Calculated properties

We ran r²SCAN on SmCu2Ga2 in I4/mmm and found that its mean atomic volume is 17.3 Å³/atom.
We ran r²SCAN on NbFe6Ge6 in P6/mmm and found that its maximum atomic magnetic moment μ_max is 2.50 μ_B, its saturation magnetisation μ_0M_s is 0.00 T, its magnitude of the spin polarisation P at the Fermi energy is 0.00 % and its energy gain of the FM state over the most stable alternative spin configuration is -30 meV per magnetic atom. In experiments on NbFe6Ge6 (P6/mmm), the ordered moment is 2.05 μB (for Fe, 2 K, powder neutron diffraction).
We ran PBEsol on YSiO in P4/nmm and found that its formation energy from the elements is -2.14 eV per atom.
When Sc4GeS3 in I4/mmm is calculated with r²SCAN+rVV10, the mean atomic volume is 18.4 Å³/atom.
When Be15VO16 in P1 is calculated with r²SCAN, the formation energy from the elements is -2.84 eV per atom.
When the TiGdO3(001) surface in Pnma is calculated with r²SCAN, the surface energy per unit area is 1.38 J/m².
When Ga2BaO3S in Imm2 is calculated with r²SCAN, the modulus of rigidity is 36 GPa and the Young's modulus of elasticity is 91 GPa.
When the (101) surface of FeCo4Al in C2/m (slab: large) is calculated with RPBE, the energy of oxygen adsorption with the revised Perdew–Burke–Ernzerhof (RPBE) functional is -0.42 eV.
We ran HSE06 on Sc2SiTe in I41/amd and found that its calculated band gap E_g is 0.00 eV.
When the Sn7CoBa24O40(100) surface in I-4 is calculated with r²SCAN, the surface energy per unit area is 0.76 J/m².
When pyrochlore Sn2Lu2O7 is calculated with r²SCAN+rVV10, the compression modulus is 197 GPa.
We ran r²SCAN on CsAsSe3 in P21 and found that its density is 4.22 g/cc, its decomposition energy (negative if stable) is -14 meV/atom and its cohesive energy is 2.85 eV per atom.
When the AlPt7Ca2As3(107) surface in I-4m2 is calculated with r²SCAN, the surface energy per unit area is 1.10 J/m².
When WZnSrBaO6 in F-43m is calculated with the study of doping limits (r²SCAN, against HSE06's band edges), the Fermi-level limit for hole doping, measured upward from the top of the valence band is 1.63 eV.
We ran r²SCAN+U on Cu4SrF12 in C2/m and found that its compression modulus is 42 GPa.
When the GaCo4Ge3(11-23) surface in R3 is calculated with r²SCAN, the surface energy per unit area is 1.59 J/m².